According to AM05, Zn8Se4Te3S [R3m] has a computed band gap of 0.82 eV.
At the evGW0@r²SCAN level, Zr4S7Se [Cm] shows a computed band gap of 1.90 eV.
As measured, YZnAsO (P4/nmm) has a band gap of 1.9 eV (optical). At the hybrid DFT (HSE06) level, YZnAsO [R-3m] shows a computed band gap of 1.44 eV.
Measurements on bulk BaAu5 (P6/mmm) find a band gap of 0 eV (a metal, no gap). According to HISS, the (10-10) surface of BaAu5 [P6/mmm] (16.0 Å film) has a computed band gap of 0.00 eV.
At the HSEsol level, the (100) surface of Ga3NP2 [I-4m2] (7.3 Å film) shows a computed band gap of 1.31 eV.
At the HSE06+D3 level, ZrSn2S6 [P-31m] shows a computed band gap of 1.62 eV.
At the rMS-RPBEl level, K3NbO2SeS [Cm] shows a computed band gap of 3.47 eV.
According to optPBE-vdW, Ru2IrCo4 [R3m] has a computed band gap of 0.00 eV.
According to hybrid DFT (HSE06), lithium barium thorium sulfide (Li2Ba2ThS5) [C2/m] has a computed band gap of 2.76 eV.
At the hybrid DFT (HSE06) level, the (100) surface of strontium magnesium rhodium oxide (Sr2MgRhO6) [I4/m] (11.0 Å film) (remark: not the ground state; doubtful) shows a computed band gap of 0.60 eV.
According to hybrid DFT (HSE06), CsAuF6 [R-3m] has a computed band gap of 4.75 eV.
According to DFT-PBEsol, strontium calcium oxide (SrCa5O6) [C2/m] has a computed band gap of 3.46 eV.
According to DFT-PBEsol, ruthenium bismuth arsenide (RuBiAs) [P2_1/c] has a computed band gap of 0.00 eV.
According to hybrid DFT (HSE06), the (001) surface of strontium copper oxide (SrCuO4) [P-1] (18.4 Å film) has a computed band gap of 0.00 eV.
At the DFT-PBEsol level, the (110) surface of intermetallic Sc5RuAl4 [P4/mmm] (4.7 Å film) shows a computed band gap of 0.00 eV.
According to PBEsol+DMFT, the (11-20) surface of CrZrCN [R3m] (7.9 Å film) (remark: not the ground state) has a computed band gap of 0.00 eV.
According to hybrid DFT (HSE06), the (110) surface of Hf4ZrC2N3 [C2/m] (9.1 Å film) has a computed band gap of 0.00 eV.
At the hybrid DFT (HSE06) level, SnGeTe2 [R3m] shows a computed band gap of 0.29 eV.
At the DFT (r2SCAN) level, strontium tin sulfide (SrSnS3) [R-3] shows a computed band gap of 2.04 eV.
According to HISS, the (10-11) surface of AlB2 (aluminium diboride) [P6/mmm] (6.1 Å film) has a computed band gap of 0.00 eV.
At the DFT (LDA) level, the (110) surface of intermetallic IrIn2 [Fm-3m] (6.7 Å film) shows a computed band gap of 0.00 eV.
At the v2-sregTM level, InGa3N2Sb2 [Cm] shows a computed band gap of 0.00 eV.
At the hybrid DFT (HSE06) level, La4Ag2As4SO [Cm] shows a computed band gap of 0.63 eV.
At the hybrid DFT (HSE06) level, the (110) surface of MgHN [Ama2] (7.0 Å film) shows a computed band gap of 3.21 eV.